First-principles data

CdZnSSe [P3m1], -2.4% biaxial strain in the (0001) plane, other dimensions held | Stillinger-Weber (force field) | wavenumber of the lowest-lying optical phonon at the Brillouin zone centre (negative if imaginary) 40.28 1/cm
BiSn3SbSe6 [P312, no. 149] | LDA+SOC (remark: doubtful: it includes the strain energy of another functional's geometry) | alloy formation enthalpy from the P-31m parent compounds Sn3Sb2Se6 and Sn3Bi2Se6 0.959 meV atom⁻¹
ZnHg4S3Se2 [R3m, no. 160], on the lattice of Cd4ZnS3Se2 | DFT-PBEsol (remark: without LO-TO splitting) | maximum zone-center phonon frequency (no LO-TO splitting) 317 1/cm
Ga4CuIr [P4/mmm, no. 123] | vdW-DF-cx | ΔH_f -0.15 eV atom⁻¹
SnHfScN [P-3m1, no. 164] | DFT-r2SCAN | ΔH_f -1.26 eV atom⁻¹
NbVAu2 [P4/mmm], +1.5% biaxial strain in the (110) plane | DFT-r2SCAN | DOS near E_F (about ±0.2 eV) 1.064 states/eV per atom | Fermi-surface average of v_F 3.463 10⁵ m/s | strain energy 4.375 meV atom⁻¹ | mean in-plane normal stress in the tension-positive convention 3.450 GPa
Ba4SeSH4 [Cmmm] | optB88-vdW | ΔH_f -1.26 eV atom⁻¹
Bi2O2ClI [P4mm, no. 99] | mBEEF | hole effective mass (harmonic mean over directions) 0.706 m_e
ZnBeS2 [Cm, no. 8] | DFT-PBEsol | B_0 87 GPa
V2MoCu [Fm-3m] | vdW-DF2 | ΔH_f 0.12 eV atom⁻¹
Cs2CaZn2Se3S [Cm] | DFT-PBEsol (remark: doubtful) | hole effective mass (harmonic mean over directions) 0.609 m_e
alpha-cristobalite germania, -1% biaxial strain in the (100) plane | revTPSS | computed minimum direct band gap 3.756 eV; vs expt.: unstrained GeO2 (rutile, P42/mnm): band gap = 4.68 eV (10 K, optical absorption)
InNi6Ta [P-6m2, no. 187] | SCAN+rVV10 | V/N 12.0 Å^3/atom
TaLaBa2O6 [R-3, no. 148] | DFT-r2SCAN | wavenumber of the lowest-lying optical phonon at the Brillouin zone centre (negative if imaginary) 32.31 1/cm
Pb5S4Te [C2/m, no. 12] | PET-OMAD-S (machine-learned potential) | B_0 49 GPa
Zn4AsPN6 [Cm], +2% biaxial strain in the (010) plane, other dimensions held | PET-OMAD-S (machine-learned potential) | strain energy 10.69 meV atom⁻¹ | mean in-plane normal stress in the tension-positive convention 7.491 GPa
Ni5Pt [P2/m, no. 10] | MACE-MPA-0 (machine-learned potential) | V/N 11.8 Å^3/atom
Ca4SrS5 [C2/m, no. 12] | MACE-MPA-0 (machine-learned potential) | V/N 24.3 Å^3/atom
MoNb2HfC4 [P2/m, no. 10] | PET-OMat-S (machine-learned potential) | B_0 280 GPa
Zn2BeS3 [Imm2, no. 44] | PET-OMat-S (machine-learned potential) | V/N 18.1 Å^3/atom
ZnO (zinc oxide), +4.5% shear strain between [0001] and [11-20] | DD-PBE0 | computed band-gap energy 2.37 eV; vs expt.: unstrained ZnO (P63mc): band gap = 3.4 eV (298 K)
Ca3N2 (calcium nitride) [R-3c, no. 167] | DFT-r2SCAN | V/N 18.1 Å^3/atom
SrSF6 [C2, no. 5], on the lattice of BaSF6 | DFT-PBEsol (remark: without LO-TO splitting) | maximum zone-center phonon frequency (no LO-TO splitting) 776 1/cm
Hf2N2S [Immm], -3.6% uniaxial strain along [010], other dimensions held | DFT-HSE06 | computed minimum direct band gap 3.293 eV